First-principles data

| Crystal | Space group | System | Theory | Remark | Calculated band gap E_g [eV] | measured |
|---|---|---|---|---|---|---|
| LuTlPI | R3m | - | HSE06@PBE | - | 2.1 | - |
| ordered In₀.₂₅Ga₀.₂₅Al₀.₅N | I4̄ | at 2.5 GPa | GW (G₀W₀@PBE) | - | 3.4 | - |
| GeBiSbTe₄ | - | nanosheet, +0.75% uniaxial strain along the shortest lattice vector | PBE | - | 0.8 | - |
| beta-tin selenide | Cmcm | - | rev-vdW-DF2 | - | 0.2 | SnSe (phase not stated): band gap = 0.9 eV (indirect, bulk) |
| ordered CsTa₀.₅Nb₀.₅O₃ | P4/mmm | - | HSE06@PBE | - | 3.1 | - |
| CSi₇ | Amm2 | under uniaxial strain of -0.5% in the [010] direction | PBE | - | 0.0 | - |
| RuSn₂ | I4/mcm | at 20 GPa | SCAN | - | 0.0 | - |
| SnSi3C4 | P3m1 | +2.25% biaxial strain in the (0001) plane, other dimensions held | GW (G₀W₀@PBEsol) | - | 1.9 | - |
| ordered Ge₁.₅Si₁.₅N₄ | Imm2 | (001) biaxial strain, ε = +2% | PBEsol | - | 1.8 | - |
| YLuO₃ | P3m1 | - | PBEsol | - | 4.0 | - |
| rhombohedral bismuth ferrite | - | (0001) biaxial strain, ε = +1.5% | HSE06 | - | 3.2 | - |
| face-centered cubic sodium | - | - | PW91 | - | 0.0 | Na (phase not stated): band gap = 0 eV (a metal, no gap) |
| cubic SrHfO3 | Pm-3m | at 9 GPa | GW (G₀W₀@PBE) | - | 5.6 | SrHfO3 (cubic perovskite, Pm-3m) at ambient pressure: band gap = 6.1 eV |
| Ta₂VTiSi₄ | Pmm2 | - | optB88-vdW | - | 0.0 | - |
| In4TeSe2S | P3m1 | P3m1 order with 25% unlike pairs | LDA | doubtful: the gap is so narrow that the bands may be crossed or inverted | 0.1 | - |
| ordered Na₀.₅Li₀.₅Se | P6̄m2 | - | PBE+D3(BJ) | - | 0.3 | - |
| WO₂ (tungsten dioxide) | P2₁/c | - | r2SCAN | - | 0.0 | - |
| TlBiBr4 | Cmmm | - | HSE06@PBE | - | 1.8 | - |
| cubic rhenium trioxide | - | initial space group R3̄c | PBEsol | - | 0.0 | band gap = 0 eV (a metal, no gap) |
| HgMn₂SeTe₂ | P3m1 | - | LDA | not the ground state | 0.0 | - |
| AlGaO3 | R3c | - | HSE06@PBE | - | 6.1 | AlGaO3 (alloy, R-3c): band gap = 6.45 eV (film, XPS energy-loss onset) |
| ordered InP₀.₂₅As₀.₇₅ | Cmm2 | (100) biaxial strain, ε = +3.6% | PBE | - | 0.0 | - |
| Mg2AsI | R3m | on the lattice of Mg2AsBr | optB88-vdW | - | 1.1 | - |
| GaAl₂N₃ | P3m1 | - | HSE06@PBE | - | 4.3 | GaAl2N3 (alloy, P63mc): band gap = 4.87 eV (film, optical transmittance and reflectance) |